Computed values

At the mTASK level, a (110)-oriented ZnO$_{2}$ surface (space group #205) (t$_{film}$ = 8.6 Å) shows a calculated electronic band gap of 2.94 eV. When ZnO2 (Pa-3) is measured, the band gap is 4.6 eV (nanostructure, optical absorption).
According to mBEEF, a V$_{Ta}$ (q = 0) center in Ta$_{2}$RuPt (space group #139) (32-atom supercell, elemental reference states) (remark: doubtful: it includes the strain energy of another functional's geometry) has an E$_{form}$ of 2.84 eV.
According to N12, a (100)-oriented LaAuInGa$_{2}$ surface (space group #44) (t$_{film}$ = 6.5 Å) has an electron work function of 3.61 eV.
At the HSE06 hybrid DFT level, an As$_{Ti}$ center in Sn$_{2}$TiO$_{4}$ (space group #135) (1/4 substitution) shows a calculated energy gap between occupied and unoccupied states of 0.000 eV.
At the DFT-LDA level, Sc6SiSe5 (space group C2/m) (remark: doubtful: it includes the strain energy of another functional's geometry) shows a formation energy from the elements of -1.66 eV per atom.
At the r2SCAN meta-GGA level, Y$_{3}$NiZn$_{2}$Al$_{3}$ (space group #189) shows an electronic density of states near the Fermi level (within about 0.4 eV) of 0.591 states/eV per atom.
At the r2SCAN meta-GGA level, a (10-10) slab of Co$_{2}$Ni$_{2}$Cu (roughly 8 angstroms thick, using the ordered phase's crystallographic axes, outermost nickel atoms replaced by palladium) shows an electronic density of states near the Fermi level (within about 0.2 eV) of 0.762 states/eV per atom, a spin polarization ratio near the Fermi energy of -61.96 % and a maximum local spin moment of 2.129 μB.
According to HISS, CaGa$_{2}$SnO$_{6}$ (space group #148) has an average volume per atom of 12.7 Å³ per atom.
At the DFT (PBEsol) level, a Sn$_{Al}$ center in V$_{2}$Ir$_{3}$Al (space group #123) (1/4 substitution) shows a substitution energy E$_{sub}$ of 2.22 eV.
According to BLYP, a Pd$_{Ni}$ center in ZrNi$_{2}$Sb (space group #194) (1/16 substitution) has an electronic density of states near the Fermi level (within about 0.4 eV) of 0.618 states/eV per atom.
At the HSE06 hybrid DFT level, a (100)-oriented Cd$_{2}$Zn$_{3}$S$_{5}$ surface (space group #5) (t$_{film}$ = 4.4 Å) shows a calculated minimum direct band gap of 2.530 eV.
According to HSE06 hybrid DFT, Zr$_{2}$TaFe (space group #99) has an electronic density of states near the Fermi level (within about 0.2 eV) of 0.619 states/eV per atom, a spin polarization ratio near the Fermi energy of -19.42 % and a maximum local spin moment of 2.346 μB.